HSE06+D3 gives Sn3W4S14 (P312) (no spin) an average volume per atom of 19.9 A^3/atom.

r²SCAN+rVV10 gives rhombohedral NiPtS2Cl2 (R-3m) an average volume per atom of 19.9 A^3/atom.

r²SCAN+rVV10 predicts that NiPtS2Br2 (P-3m1) has an average volume per atom of 20.9 A^3/atom.

r²SCAN+rVV10 predicts that Dy2Ge6O2Se7 (P-3m1) has an average volume per atom of 20.5 A^3/atom.

As measured, AlF3 (R-3c) has a volume of 10.90 Å³/atom (diffraction). r2SCAN predicts that α-aluminium trifluoride has an average volume per atom of 10.7 A^3/atom.

PBEsol gives Nb2Mo2C3 (C2/m) an average volume per atom of 11.8 A^3/atom.

r²SCAN+rVV10 gives hexagonal RbZnP (P63/mmc) an average volume per atom of 25.6 A^3/atom.

r2SCAN gives trigonal CdZnSn2GeTe3Se2 (P3m1) an average volume per atom of 29.5 A^3/atom.

r²SCAN+rVV10 predicts that rhombohedral Tl2TaNb2S6 (R32) has an average volume per atom of 21.5 A^3/atom.

r²SCANh predicts that rhombohedral NaY2MgIrH12 (R3m) has an average volume per atom of 10.0 A^3/atom.

HSE06 gives Mo2Ge3Te (Cm) an average volume per atom of 17.7 A^3/atom.

r²SCAN+rVV10 predicts that hexagonal Sb2Te (P-3m1) has an average volume per atom of 31.8 A^3/atom.